Computed values

formula, symmetry, system, theory, remark, result, experimental value
(10-10)-oriented Sc3RhNi2Sn3 surface, "P-62m, #189", slab thickness = 18.8 Å, BEEF-vdW, -, electron work function 3.9 eV, -
Y4AsTe3, "Cmmm, #65", "neutral interstitial N atom, 32 atoms per supercell", LDA, -, density of electronic states g(E) within roughly 0.4 eV on either side of the Fermi level 0.402 states/eV per atom, -
La2AuZn4Al3, "P-4m2, #115", "neutral antisite Au on the Zn sublattice (site 1 of 3), 30 atoms per supercell", HSEsol, -, density of electronic states g(E) within roughly 0.4 eV on either side of the Fermi level 0.422 states/eV per atom, -
Nb3Ir, "Pm-3n, #223", "As at the Ir position, substitution level 1/8", r²SCAN, -, density of electronic states g(E) within roughly 0.4 eV on either side of the Fermi level 0.696 states/eV per atom, -
BaSrCoWO6, "F-43m, #216", "neutral interstitial O, 40-atom simulation cell, with respect to the elemental phases", LDA, not the ground state; doubtful: it includes the strain energy of another functional's geometry, E_f 0.9 eV, -
orthorhombic silicon disulfide, "Ibam, #72", -, HSE06+D3(BJ), -, computed largest spacing between adjacent energy levels near the Fermi level 3.866 eV; computed energy separation between the highest filled and lowest empty states 3.866 eV, -
L12 TiRh3, -, -, mBEEF, -, density of electronic states g(E) within roughly 0.4 eV on either side of the Fermi level 0.796 states/eV per atom, -
Ba2AgB2S6, "C2/m, #12", -, PBEsol, -, density of electronic states g(E) within roughly 0.4 eV on either side of the Fermi level 0.144 states/eV per atom, -
(010)-oriented ytterbium tantalate surface, "P2/c, #13", slab thickness = 16.0 Å, r²SCAN, 4f levels left out, electron affinity χ 3.4 eV, -
Sc4IrCo2, "R-3m, #166", -, HSE06, -, computed band-gap energy 0.0 eV, -
(110)-oriented ordered Mg0.8Zn0.2Ag surface, "P4/mmm, #123", slab thickness = 6.9 Å, PET-OMat-S (machine-learned potential), -, surface energy per unit area 0.8 J/m², -
SrAg4, I4/mmm, "(100) surface, 4.3 Å film", r²SCAN, doubtful, electron work function 3.9 eV, -
(010)-oriented BaSr2FeO5 surface, "Immm, #71", slab thickness = 11.7 Å, HSE06, -, total magnetic moment per atom 0.4 μB/atom, -
ordered Ga0.4Al0.6N, "C2/m, #12", "neutral Al monovacancy (site 2 of 2), 40 atoms per supercell", PBEsol, -, computed largest spacing between adjacent energy levels near the Fermi level 2.410 eV; computed energy separation between the highest filled and lowest empty states 0.000 eV, "Ga0.4Al0.6N (alloy, wurtzite, P63mc): band gap 4.72 eV (film, 295 K, optical transmission)"
SrMgGe, "Pnma, #62", "Sb at the Ge position, substitution level 1/8", HSE06, doubtful: it includes the strain energy of another functional's geometry, substitution energy -0.5 eV, -
Pb7S3SeTe3, Cm, -, r²SCAN+rVV10, -, computed largest spacing between adjacent energy levels near the Fermi level 0.538 eV; computed energy separation between the highest filled and lowest empty states 0.538 eV, -